[PET-OMat-S (machine-learned potential)] Sn7Ge4C (P3m1): cell volume per atom = 29 Å³/atom
[DFT (r2SCAN)] Ti3VWN5 (R3m): cell volume per atom = 9 Å³/atom
[MACE-MPA-0 (machine-learned potential)] Cr (P63/mmc): cell volume per atom = 12 Å³/atom [measured: Cr (Im-3m): volume = 11.99 Å³/atom (diffraction)]
[SevenNet-0 (machine-learned potential)] Y5Ti3N8 (I4/mmm), ordered C2/m structure with 58% unlike-atom pairs: cell volume per atom = 13 Å³/atom
[DFT (r2SCAN)] Y6CuAuAl4 (I4/mmm): cell volume per atom = 23 Å³/atom
[rMS-RPBEl] PtTi7 (Fm-3m): cell volume per atom = 17 Å³/atom
[PET-MAD-S 1.6 (machine-learned potential)] Cd2ZnS2Se (P3m1), at 4.5 GPa: cell volume per atom = 23 Å³/atom
[DFT-PBEsol] MgAs2O6 (P-31m): cell volume per atom = 10 Å³/atom